r²SCAN+D3(BJ) run on C2F3N in Cmc21, at 3 GPa (remark: doubtful) finished: hole conductivity effective mass (directional harmonic mean) = 6.413 mₑ
PBE+U run on Ba2MnReO6 in #225 finished: V/N = 14.1 Å3/atom
PBEsol run on Mg2AlSbN4 in #31, under uniaxial strain of -0.75% in the [001] direction finished: V/N = 12.5 Å3/atom
r2SCAN run on TlGaF6 in #148 finished: Hill shear modulus = 24.64 GPa, Young's modulus (Voigt–Reuss–Hill average) = 59.70 GPa, elastic constant C11 = 59.13 GPa, elastic constant C12 = 3.53 GPa, elastic constant C13 = 32.40 GPa
LDA run on SnTe3 in #129 (remark: doubtful: it includes the strain energy of another functional's geometry) finished: E_form = -0.11 eV per atom
r²SCAN+D3(BJ)-ATM run on C10H6Te2 in #2 finished: CBM effective mass = 1.75 mₑ
rev-vdW-DF2 run on Pb2HgS2I2 in C2/m finished: bulk modulus B0 = 23 GPa
GW (G0W0@r²SCAN) run on S in Pnnm, +3% biaxial strain in the (001) plane, other dimensions held finished: calculated band gap = 3.90 eV [lab value: unstrained S (native sulfur, Fddd): band gap 2.6 eV (approximate)]
rev-vdW-DF2 run on A7 elemental antimony finished: V/N = 31.2 Å3/atom [lab value: volume 30.14 Å³/atom (diffraction)]
MGGAC run on InNbO4 in P2/c, +1% biaxial strain in the (001) plane (remark: doubtful) finished: CBM effective mass = 1.89 mₑ
PBEsol run on ScWMo4 in C2/m, +2% uniaxial strain along [001] finished: density of electronic states g(E) within roughly 0.2 eV on either side of the Fermi level = 0.692 states/eV per atom, strain energy = 6.076 meV per atom, applied uniaxial stress (σ > 0 for tension) = 5.911 GPa
r2SCAN run on Sr2SnTe3 in P-3m1 finished: CBM effective mass = 0.26 mₑ